Calculated properties

ScAlInN3 [Cc]; DFT (PBE); V/N 13.6 Å³/atom
beta-yttrium disilicate; DFT (PBEsol); V/N 13.0 Å³/atom; vs expt.: volume = 12.91 Å³/atom (100 K, diffraction)
Al3PSbAs [Cm]; PET-OMAD-S (machine-learned potential); V/N 23.9 Å³/atom
Mg2Cd2Zn3HgTe8 [Cm]; DFT (PBEsol); V/N 32.1 Å³/atom
KBr (potassium bromide) [Pm-3m]; DFT (PBE); V/N 32.9 Å³/atom; vs expt.: KBr (Fm-3m): volume = 35.94 Å³/atom (diffraction)
CuAl [R-3m]; EAM (force field); V/N 13.0 Å³/atom; vs expt.: CuAl (C2/m): volume = 14.03 Å³/atom (diffraction)
CuAu-ordered GaSb0.5As0.5; DFT (PBEsol); V/N 25.6 Å³/atom
AlInPSb [R3m]; PET-MAD-S 1.6 (machine-learned potential); V/N 27.5 Å³/atom
Pt3S2Se4 [C2/m]; PBE+D3(BJ); V/N 19.1 Å³/atom
Na3SbO4 (sodium orthoantimonate) [P2/c]; DFT (PBEsol); V/N 12.3 Å³/atom; vs expt.: volume = 12.21 Å³/atom (diffraction)
chalcopyrite cadmium germanium phosphide [I-42d]; r2SCAN meta-GGA; V/N 22.5 Å³/atom; vs expt.: volume = 22.15 Å³/atom (diffraction)
ordered RhSi0.5Ge0.5 [Pmc2_1]; PET-OMAD-S (machine-learned potential); V/N 14.1 Å³/atom
Sc2Se2Te [I-4m2]; DFT (PBEsol); V/N 27.9 Å³/atom
beta-molybdenum monoboride; DFT (PBEsol); V/N 10.2 Å³/atom; vs expt.: MoB (I41/amd): volume = 10.23 Å³/atom (diffraction)
SnIn [P4/mmm]; r2SCAN meta-GGA; V/N 27.1 Å³/atom
ordered Cd0.25Zn0.75S [P3m1]; Stillinger-Weber (force field); V/N 21.0 Å³/atom